Computed values

sodium bismuthate(V) in C2/m, #12 (non-spin-polarized) was studied in r2SCAN+rVV10, where its computed energy band gap equals 1.63 eV. In experiments on NaBiO3 (R-3), the band gap is 2.6 eV.
In$_3$O$_4$ in Fd-3m, #227 was studied in PBEsol, where its cell volume per atom equals 14.2 Å^3/atom.
Within r2SCAN, the (01-13) face of KY$_2$AuO$_4$ in P-3m1, #164 is found to have a surface formation energy of 0.75 J/m².
WAl$_4$Si$_2$ in Cmcm, #63 was studied in PBEsol, where its cell volume per atom equals 16.0 Å^3/atom.
rock-salt calcia was studied in r2SCAN, where its splitting between the lowest and next conduction bands at the conduction band minimum equals 4.64 eV, its minimum VB1–VB2 splitting over states near the VBM equals 0.00 eV, its effective hole mass m$_h$* along the direction of smallest mass equals 1.41 m_e, its hole effective mass in the heaviest direction equals 1.41 m_e, its absolute VBM offset between spin channels equals 0.00 eV and its splitting between the top two valence bands at the VBM equals 0.00 eV.
Within HSEsol, Cu7GaAl6O14 in R-3 is found to have a magnetization M of 0.00 μB/atom.
Within r2SCAN, the (110) face of half-Heusler TiIrAs is found to have an adsorption energy of intact H$_2$ (r²SCAN) of -0.36 eV.
Li$_3$In$_{17}$N$_{18}$ in Pm, #6 was studied in r2SCAN, where its bulk modulus K equals 132 GPa.